DFT results

1. magnesium cadmium zinc sulfide MgCdZn2S4 [Cm], biaxially strained by +2.4% in the (001) plane: DFT-r2SCAN static dielectric constant 8
2. cesium gold magnesium telluride CsAuMgTe2 [Cmme], biaxially strained by +1.5% in the (010) plane: DFT-PBEsol (remark: without LO-TO splitting) highest zone-center phonon frequency 277 cm⁻¹
3. Rh-Pt-Zn compound RhPt3Zn4 [P4/mmm], sheared by +1.5% between the [100] and [001] axes: WC theoretical band gap 0.0 eV
4. Ir3Mn3Mo3SiGe2 [Imm2]: DFT-PBEsol (remark: doubtful) volume 13 Å³ per atom
5. ZrIn2Al [I-4m2]: DFT-PBEsol volume 20 Å³ per atom
6. barium yttrium oxide BaY2O4 [Cmcm]: DFT-HSE06 volume 16 Å³ per atom
7. Sn4S5 [I4/m]: vdW-DF3-opt2 formation energy -0.5 eV per atom
8. Bi2SiO5 [Cmc21], +1.2% shear strain between [001] and [010]: DFT-PBEsol energy relative to the unstrained cell 0.319 meV/atom, shear stress 0.616 GPa
9. PbRuF6 [R-3]: SevenNet-0 (machine-learned potential) elastic constant C44 17.15 GPa, Poisson's ratio (Hill average) 0.160, longitudinal speed of sound in a polycrystal 2.009 km/s, transverse speed of sound in a polycrystal 1.278 km/s, elastic Debye temperature 161.1 K
10. α-MoTe2, +1.5% axial strain in the [1-100] direction: TASK theoretical band gap 1.0 eV [experimental value: unstrained MoTe2 (2H, P63/mmc): band gap 0.88 eV (300 K, infrared measurement at ambient conditions)]
11. W3Mo6MnCr2 [Imm2]: MACE-MPA-0 (machine-learned potential) transverse speed of sound in a polycrystal 3.121 km/s, elastic Debye temperature 424.3 K
12. Sn4SSeTe2 [R3m]: DFT-HSE06 theoretical band gap 0.4 eV
13. Al2In2AsSb3 [Pmm2]: evGW0@r2SCAN theoretical band gap 1.1 eV
14. potassium lutetium bromide K3LuBr6 [C2/m]: DFT-r2SCAN volume 37 Å³ per atom
15. KNaIn2Si2 [P4mm]: DFT-PBEsol formation energy 0.0 eV per atom
16. Pt2CuZn [Pmm2]: LDA (VWN) density of states within about 0.2 eV of the Fermi level 0.423 states/eV per atom, mean Fermi velocity 6.247 10⁵ m/s
17. Pb5S4Te [P3m1]: DFT-r2SCAN volume 35 Å³ per atom
18. PtNi3O6 [R3], +3% biaxial strain in the (0001) plane: DFT-r2SCAN (remark: without LO-TO splitting) highest zone-center phonon frequency 611 cm⁻¹
19. sodium indium gallium hydride Na2InGaH4 [Amm2], +0.8% axial strain in the [001] direction: optB88-vdW theoretical band gap 0.8 eV
20. rutile SnO2 [P4_2/mnm], sheared by +4.5% between the [100] and [001] axes: DFT-HSE06 theoretical smallest direct gap 2.776 eV [experimental value: unstrained SnO2 (rutile, P42/mnm): band gap 3.7 eV]
21. tantalum aluminum silicide Ta6AlSi [Pm-3]: DFT-r2SCAN density 13.96 g/cm³, mean distance to the nearest neighbour 2.636 Å, lattice constant a 5.139 Å, mean distance from the Si site to its 12 nearest neighbours 2.870 Å
22. ordered Ga0.75Al0.25N [Amm2], +3% strain along [001], no Poisson relaxation: HSE06+BSE refractive index at 589 nm with excitons 2.435
23. La4S2TeSeH4 [C2/m]: r2SCAN+D3(BJ)-ATM volume 20 Å³ per atom
24. La-Zn-Sn compound LaZnSn2 [P4/nmm]: DFT-HSE06 lowest optical phonon at the zone centre (negative if imaginary) 54.58 cm⁻¹